Computed values

YV2Ru3 (#123), P = 12 GPa; r2SCAN-L; theoretical electronic band gap 0.00 eV
PdCoPt2 (#123); PBEsol; density of states within about 0.2 eV of the Fermi energy 1.476 states/eV per atom; mean carrier speed at the Fermi energy 3.015 10⁵ m/s; spin polarisation near the Fermi level -43.70 %; largest atomic spin magnetic moment 1.933 μB; E_MCA (positive: easy axis, negative: easy plane) 0.673 meV/atom; volumetric magnetocrystalline anisotropy Kmc (positive for easy axis, negative for easy plane) 7.748 MJ/m³
CoGe2 (P42/mnm); PBEsol; formation energy -0.13 eV atom⁻¹
AgAlTe2 (#122), -3% biaxial strain parallel to (100); r2SCAN; theoretical minimum direct energy gap 1.750 eV; vs observed: unstrained AgAlTe2 (chalcopyrite, I-42d): band gap = 2.35 eV
beta-CuCNS (#160), under uniaxial strain of +0.8% in the [11-20] direction; HSE06; a-axis lattice constant 3.895 angstrom; unit-cell parameter c 16.42 angstrom; calculated density 2.797 g/cm3; mean nearest-neighbour distance 1.477 angstrom; shortest S–neighbor distance in the first coordination shell 1.656 angstrom; largest S–ligand distance in the first coordination shell 1.656 angstrom; vs observed: unstrained CuCNS (3-layer polytype, R3m): a = 3.857, c = 16.449 Å (powder X-ray diffraction); unstrained CuCNS (phase not stated): density = 2.85 g/cm³ (described as amorphous powder)
Co3Sn4 (#12), FM ordering; PBEsol; formation energy -0.12 eV atom⁻¹
La2In2Ge2O (I4/mmm); PBEsol; softest optical mode frequency at q = 0 (negative if unstable) 59.09 1/cm
BeO (#136), under uniaxial strain of -1% in the [100] direction; PBEsol; theoretical minimum direct energy gap 7.179 eV; vs observed: unstrained BeO (wurtzite, P63mc): band gap = 10.6 eV
Mn2Pt5Co (P3m1); MS0; density of states within about 0.2 eV of the Fermi energy 0.658 states/eV per atom; spin polarisation near the Fermi level 29.45 %; largest atomic spin magnetic moment 3.989 μB
HgMgSeTe (Pmn21); HSE06; theoretical electronic band gap 1.07 eV
ZrNiGe (P4/nmm), at 15 GPa; SCAN; theoretical electronic band gap 0.00 eV
Cd3ZnSSe3 (#156), under uniaxial strain of -0.75% in the [1-100] direction; PBEsol; strain energy 0.258 meV/atom; tension-positive uniaxial stress -0.330 GPa